Simulation summary

We ran r2SCAN meta-GGA on Sn₃Se₂Te in Immm and found that its a is 4.335 Å, its cell length b is 6.157 Å and its lattice parameter c is 13.00 Å.
When an ultrathin sheet of romarchite (SnO) (4 layers) is calculated with vdW-DF-cx, the conduction band minimum below the vacuum level is 3.79 eV. In experiments on SnO (P4/nmm), the electron affinity is 3.8 eV (printed film about 4 nm thick, UPS).
When the (11-20) surface of MgZnO2 in R-3m (8.9 Å film) is calculated with GGA-PBE, the ionization potential is 4.50 eV.
When a neutral missing tellurium atom (site 5 of 6) in InSb₃Te₆ in Cm (30-atom cell) is calculated with r²SCAN+D3(BJ), the average displacement of first-nearest-neighbor atoms away from the defect site is -0.056 Å and the maximum change in position of a host atom is 0.360 Å.
When ordered Ba₀.₅Ca₀.₅Hf₀.₅Ti₀.₅O₃ in I4̄ is calculated with DFT-LDA, the ΔE_mix vs. I4̄2m BaCaTi₂O₆ and I4̄2m BaCaHf₂O₆ is 5.940 meV per atom.
We ran TPSS on the neutral oxygen self-interstitial in ordered YTa₀.₅Nb₀.₅O₄ in C2 (24-atom cell) and found that its calculated max. energy gap near E_F is 3.418 eV and its calculated E_LUMO − E_HOMO is 3.418 eV.
We ran GGA-PBE on the (001) theta-Al₂O₃ surface in C2/m (22.0 Å film) and found that its mean NN distance is 1.796 Å, its vertical distance between the film's topmost and bottommost nuclei is 21.01 Å and its minimum interatomic distance is 1.724 Å.
We ran r2SCAN meta-GGA on a neutral missing selenium atom (site 3 of 5) in ordered CdSe₀.₆₂₅Te₀.₃₇₅ in Cm (32-atom cell) and found that its calculated max. energy gap near E_F is 0.906 eV and its calculated E_LUMO − E_HOMO is 0.906 eV.
When a sheet of r-BN in R3m (2 layers) is calculated with HSE06@PBE, the calculated energy band gap is 5.72 eV. Experimentally, BN (R3m) has an optical gap of 6.15 eV (film, 1 layer, 4 K, deep-UV reflectance contrast).
We ran HSE06@PBE on the (010) Na₂SO₄-V surface (12.2 Å film) and found that its ionization potential is 7.81 eV.
We ran r²SCAN+D4 on BeZn₂SSe₂ in P3m1 (remark: doubtful: it includes the strain energy of another functional's geometry) and found that its formation enthalpy is -0.88 eV atom⁻¹.
We ran GGA-PBEsol on hafnium at the tin position in CuCrSnS₄ in Imma (1 in 4) and found that its a is 7.014 Å, its cell length b is 7.231 Å, its lattice parameter c is 10.05 Å, its average distance from the dopant site to its 6 nearest neighbors is 2.517 Å and its volumetric strain based on volume per atom is -0.662 %.
When Sn₂Si₄C₅Ge in Pm is calculated with r2SCAN meta-GGA, the a is 4.597 Å, the cell length b is 3.182 Å and the lattice parameter c is 10.87 Å.
We ran DFT-LDA on the (010) TaAl surface in Cmmm (6.3 Å film) and found that its calculated energy band gap is 0.00 eV. When bulk TaAl (phase not stated) is measured, the band gap is 0 eV (metallic, no gap).
When InGa3Se2S2 in P3m1 is calculated with DFT-LDA, the calculated max. energy gap near E_F is 0.660 eV and the calculated E_LUMO − E_HOMO is 0.660 eV.
When silver at the zinc position in ZnSiAs₂ in R3m (1 in 7) is calculated with PET-MAD-S 1.6 (machine-learned potential), the energy of substitution is 1.57 eV.
We ran GGA-PBEsol on the (110) LiMgPtSn surface in F4̄3m (4.5 Å film) and found that its near-Fermi-level density of states (DOS, window half-width ≈ 0.2 eV) is 0.463 states/eV per atom.
We ran DFT-LDA on the (010) Ti₃Cu₂Al surface in Pmmn (12.5 Å film) and found that its near-Fermi-level density of states (DOS, window half-width ≈ 0.2 eV) is 0.873 states/eV per atom.
We ran GGA-PBE on the (0001) Li₃Bi surface in P6₃/mmc (8.5 Å film) and found that its conduction band minimum below the vacuum level is 2.11 eV.
When ordered Si₀.₅Sn₀.₂₅Ge₀.₂₅ in Cm is calculated with r2SCAN meta-GGA (remark: doubtful: it includes the strain energy of another functional's geometry), the formation enthalpy is 0.11 eV atom⁻¹.
When a neutral missing titanium atom (next to 6 S) in ordered TiS₁.₅Se₀.₅ in P3m1 (24-atom cell) is calculated with optB86b-vdW (remark: doubtful: the average over energy may be far from the value at the Fermi level itself, and can even change the other way), the near-Fermi-level density of states (DOS, window half-width ≈ 0.4 eV) is 0.426 states/eV per atom.
When the (100) RuNbO₄ surface in Cmmm (6.5 Å film) is calculated with GGA-PBEsol, the work function φ is 5.06 eV.
We ran WC on the (100) ordered Ge₀.₅Si₀.₅O₂ surface in Cmmm (6.1 Å film) and found that its conduction band minimum below the vacuum level is 4.92 eV.
When the (101̄0) W₂Ni₃Si surface in P6₃/mmc (4.1 Å film) is calculated with GGA-PBE, the surface energy is 2.80 J/m2.